DFT results

Hf2V3Fe in R-3m, rhombohedral was studied in MACE-MPA-0 (machine-learned potential), where its volume per atom equals 15.7 Å³/atom.
Within HSE06+D3, β-As2Te3 in R-3m, rhombohedral is found to have a volume per atom of 27.4 Å³/atom. In the lab, As2Te3 (C2/m) shows a volume of 28.45 Å³/atom (diffraction).
Ba4PdCuZn2 in P-6m2 was studied in r2SCAN+D3(BJ), where its volume per atom equals 37.0 Å³/atom.
LuAuAg in I4mm was studied in MACE-MPA-0 (machine-learned potential), where its volume per atom equals 20.2 Å³/atom.